Simulation summary

- ordered Zn4Al0.5Ga0.5 in C2/m, no. 12, -1.5% isotropic strain within the (001) plane: r²SCAN maximum first-shell Zn–neighbour separation r_max 2.811 Å, out-of-plane strain normal to (001) 1.996 %
- As4BGa3 in Cm, no. 8: r²SCAN vt (polycrystal) 3.279 km s⁻¹, θD^el 395.9 K
- Sc2Al3SiGe in P-1, +3% biaxial strain in the (001) plane: HSE06 density of electronic states g(E) within roughly 0.4 eV on either side of the Fermi level 0.260 states/eV per atom
- AgSbTe2 in Amm2, no. 38: PBEsol average volume per atom 26.6 A^3/atom [observed: AgSbTe2 (P4/mmm): volume = 27.91 Å³/atom (293 K, diffraction)]